formula  symmetry  case  functional  remark  result  experiment
Hf1 S8 Ti1 V1 Zr1  P2/m, No. 10  -  rev-vdW-DF2  -  D(E) averaged from about 0.4 eV below to about 0.4 eV above EF 0.343 states/eV per atom; DOS spin polarization near EF 59.03 %; highest spin moment of any atom 1.031 Bohr magnetons  -
Ni7 Rh1  Fm-3m, No. 225  -1.6% isotropic strain within the (001) plane  DFT-PBEsol  -  calculated Eg 0.0 eV  -
CH7N7O4  Pc, No. 7  pressurized to 1 GPa  r2SCAN+D3(BJ)  doubtful  electron effective mass 5.31 m0  -
Hf2SnO  Fdd2  at 4 GPa  vdW-DF2  -  D(E) averaged from about 0.2 eV below to about 0.2 eV above EF 0.284 states/eV per atom  -
Li2CN2  I4/mmm  -  DFT (LDA)  -  hole effective mass mh* harmonically averaged over directions 1.042 m0  -
In1 La1 Mg1 Zn2  F222, No. 22  I-4m2-ordered  DFT-PBEsol  -  a 6.175 Å; lattice parameter b 6.191 Å; unit-cell edge length c 11.43 Å; theoretical density 6.217 g/cm3; average nearest-neighbor distance ⟨dNN⟩ 2.724 Å  -
ordered Cd0.75Hg0.25Se0.625Te0.375  P3m1, No. 156  -  PBEsol+D3(BJ)  -  calculated Eg 0.0 eV  -
cubic CaSiO3 perovskite  Pm-3m, No. 221  pressurized to 6 GPa  AM05  -  average volume per atom 9 A^3/atom  CaSiO3 (P-1) at ambient pressure: volume 13.23 Å³/atom (diffraction)
Ba1 Bi2 Mg1  I4/mmm, No. 139  -  DFT-r2SCAN  -  formation energy from the elements -0.8 eV per atom  -
ordered Cd0.125Hg0.375Zn0.5Se  P3m1, No. 156  -0.8% isotropic strain within the (10-10) plane  DFT-r2SCAN  -  calculated minimum direct band gap 0.220 eV  -
L12 TiCo3  -  -  DFT-r2SCAN  doubtful  D(E) averaged from about 0.2 eV below to about 0.2 eV above EF 0.834 states/eV per atom; Fermi-surface average of vF 2.795 10⁵ m/s; DOS spin polarization near EF -92.17 %; highest spin moment of any atom 1.277 Bohr magnetons  -
Ca3 Se1 Te2  P-3m1, No. 164  using the Ca3STe2 cell parameters  DFT-HSE06  -  bulk modulus B0 50 GPa  -
Sn1 Zr2  P63/mmc, No. 194  -  OFR2  -  formation energy from the elements -0.5 eV per atom  -
Hg1 Pb1 S2  C2/m, No. 12  -  DFT-r2SCAN  doubtful  formation energy from the elements -0.3 eV per atom  -
C1 Se2  Pa-3, No. 205  pressurized to 6 GPa  r2SCAN+rVV10  -  hole effective mass mh* harmonically averaged over directions 0.621 m0  -
CoAgAu5  R3m  spins ferromagnetic  DFT-PBEsol  -  formation energy from the elements 0.1 eV per atom  -
Co1 Fe1 Ni6  Cmcm, No. 63  +1% equibiaxial strain in (010), other strain components zero  DFT-HSE06  -  D(E) averaged from about 0.4 eV below to about 0.4 eV above EF 0.303 states/eV per atom; DOS spin polarization near EF -28.90 %; highest spin moment of any atom 3.424 Bohr magnetons  -
CuAgBiF8  Cm  -2.25% uniaxial strain along [100], other dimensions held  DFT-r2SCAN  -  highest spin moment of any atom 0.776 Bohr magnetons  -
As1 B2 N1  -  2D sheet  DFT-PBEsol  without LO-TO splitting  highest phonon wavenumber at q = 0 (without LO–TO splitting) 1157 cm-1  -
Cd2 Mg3 S6 Zn1  P3m1, No. 156  -  DFT-PBEsol  -  Debye temperature from elastic wave velocities 280.5 K  -
ordered AuInS1.5Te0.5  C2, No. 5  -  SG4  -  formation energy from the elements -0.2 eV per atom  -
MoCu8  I4/mmm  -  DFT-r2SCAN  doubtful: the cells may differ in a second way, such as a distortion that only some of them made, so their differences needn't come from the stated change  D(E) averaged from about 0.2 eV below to about 0.2 eV above EF 0.453 states/eV per atom  -
ordered Zr0.5Ti0.5MnCo  C2221, No. 20  -  DFT-PBEsol  -  D(E) averaged from about 0.4 eV below to about 0.4 eV above EF 1.239 states/eV per atom; DOS spin polarization near EF -11.29 %; highest spin moment of any atom 1.196 Bohr magnetons; energy relative to the ordered P-4m2 structure -3.205 meV per atom  -
CsCl-type CuZr  -  under uniaxial strain of +4.5% in the [111] direction, other dimensions fixed  MEAM (force field)  without LO-TO splitting  highest phonon wavenumber at q = 0 (without LO–TO splitting) 180 cm-1  -